Calculated properties

Sr4Ni4Ge in P3m1 was studied in r2SCAN meta-GGA, where its density equals 4.37 g cm⁻³, its cohesive energy equals 3.50 eV per atom and its DOS at the Fermi level equals 0.737 per eV per atom.
Within linear response in PBEsol, NbTa in Cmme is found to have an electron-phonon coupling constant λ of 1.12. Experimentally, NbTa (alloy, Im-3m) has an electron–phonon coupling constant of 0.708 (by McMillan's formula).
Within r²SCAN+rVV10, Ga₄P₄Se₃S₁₃ in P1 is found to have a ΔE_f of -0.49 eV per atom.
Within r²SCAN+rVV10, half-Heusler LiCdAs in F-43m is found to have a ΔE_f of -0.57 eV per atom.
Be₂LuB₆ in Immm was studied in a learned potential, quasi-harmonic to first order, on a structure that the potential relaxed and DFT didn't, where its MLIP-predicted c-axis CTE at 300 K equals 2.3 ×10⁻⁶ K⁻¹.
TiK₂Cs₂O₄ in I4̄2m was studied in crystal optics for second-harmonic generation (r²SCAN+rVV10's bands, shifted to HSE06's gap), where its minimum phase-matchable second-harmonic wavelength λ_SH equals 352 nm and its Δn(1064 nm) equals 0.057.
ZnBe4S5 in Cm was studied in HSE06 hybrid DFT, where its computed VBM–CBM gap equals 3.94 eV.
germanium difluoride in P2₁2₁2₁ was studied in r2SCAN meta-GGA, where its electronic part of the relative permittivity at the r²SCAN level equals 2.89.